DFT results

With r2SCAN+D4, we obtain for ArCuF [P4/nmm] an E_f of -0.55 eV/atom. With r2SCAN+U, we obtain for K2NiPtO6 [C2/c] a mass density of 4.92 g cm⁻³ and a formation energy ΔEcp relative to the most competing phases of 138 meV/atom. With r2SCAN, we obtain for GdCuPb [P63/mmc] an E_f of -0.43 eV/atom. With r2SCAN, we obtain for Cu4PdGd [F-43m] a mass density of 9.86 g cm⁻³, a formation energy ΔEcp relative to the most competing phases of -21 meV/atom, a cohesive energy of the solid of 4.27 eV/atom and a total density of states (TDOS) at EF of 0.48 per eV per atom. With r2SCAN+D4, we obtain for ZrCl2 (zirconium dichloride) [C2/m] a V/N of 23.7 Å³ per atom. As measured, ZrCl2 (R3m) has a volume of 21.33 Å³/atom (diffraction). With RPBE, we obtain for FeYI [P63/mmc] (compare: elements) a V0 (RPBE) of 31.89 Å³ per atom, a RPBE formation energy of -0.691 eV/atom and a maximum local magnetic moment (RPBE) of 1.58 μ_B. With r2SCAN, we obtain for In2Au [Cmce] a magnetization M of 0.00 μB/atom. With r2SCAN, we obtain for LiPN2 [Pna21] a bulk modulus B0 of 142 GPa. With r2SCAN, we obtain for Cs3SbS4 (cesium tetrathioantimonate) [Cmc21] a magnetization M of 0.00 μB/atom. Calculations on K2Se (potassium selenide) [P42/mnm] with r2SCAN+rVV10 yield a V/N of 44.7 Å³ per atom. In experiments on K2Se (Fm-3m), the volume is 37.69 Å³/atom (diffraction). Calculations on MnO (manganese(II) oxide) [F-43m] with r2SCAN+U yield an effective electron mass mn* in the direction of lowest mass of 0.36 m0, a m*e along the heaviest axis of 0.36 m0, an electron effective mass for density of states calculations of 0.35 m0, a CB to CB+1 separation ΔE at the CBM k-point of 2.51 eV, a minimum energy separation to the next conduction band for states near the CBM of 2.43 eV and a mh* along the lightest direction of 4.09 m0. With r2SCAN, we obtain for RhCaLiCl6 [P-31c] (element: Li) an average lithium binding energy Eb of 4.55 eV/atom, an average potential vs. Li metal for complete Li removal of 4.55 V, a volume expansion on Li insertion, relative to the empty host of 2.7 %, an energy above competing phases after complete Li removal of 111 meV/atom and an average deinsertion voltage Vav (100% of Li removed) of 4.55 V. Calculations on orthorhombic Ca3AsN with r2SCAN yield a mass density of 3.26 g cm⁻³, a formation energy ΔEcp relative to the most competing phases of -132 meV/atom and a cohesive energy of the solid of 4.08 eV/atom. With PBE, we obtain for Ba2GdBiO6 [C2/m] a maximum local moment m_max of 6.76 μ_B, a μ_0M_s of 0.00 T and an energy by which FM order is favored over the best competing order of -1 meV per magnetic atom. With evGW0 from PBE, we obtain for Ca2NCl (calcium nitride chloride) [R-3m] a minimum direct band gap (evGW0) of 4.35 eV. Calculations on WOCl3 (tungsten oxytrichloride) [P42/mnm] with r2SCAN+rVV10 yield a magnetization M of 0.00 μB/atom. Calculations on boehmite (aluminum oxyhydroxide) [Cmc21] with r2SCAN+rVV10 yield an E_exf per unit area of 59.1 meV/Å², a depth of the highest occupied state below the vacuum level in an isolated layer of 5.91 eV, an areal magnetization of an isolated monolayer of 0 μB per nm², a computed ΔE (lowest direct gap − fundamental gap, free-standing 1L) of 0.00 eV and a computed ΔEg (free-standing 1L − bulk) of -1.17 eV. With r2SCAN+rVV10, we obtain for SnAlCuSe4 [I-4] a V/N of 24.6 Å³ per atom. With r2SCAN, we obtain for cubic perovskite PaRbO3 a mass density of 7.19 g cm⁻³, a formation energy ΔEcp relative to the most competing phases of -161 meV/atom and a cohesive energy of the solid of 6.49 eV/atom. Calculations on HfGeF8 [C2/c] with r2SCAN yield a mass density of 4.88 g cm⁻³, a formation energy ΔEcp relative to the most competing phases of 28 meV/atom and a cohesive energy of the solid of 5.00 eV/atom. With r2SCAN+rVV10, we obtain for AlCuSi2P4 [I-4] a computed band gap of 1.18 eV. Calculations on BiBrCl2 [P21/c] with r2SCAN+D4 yield a magnetization M of 0.00 μB/atom. With vdW-DF3-opt2, we obtain for CuBi2O2Br3 [P-4] a V/N of 21.8 Å³ per atom. With r2SCAN, we obtain for Mn2Na3O2S2 [C2] a maximum local moment m_max of 3.59 μ_B, a μ_0M_s of 0.00 T and an energy by which FM order is favored over the best competing order of -89 meV per magnetic atom.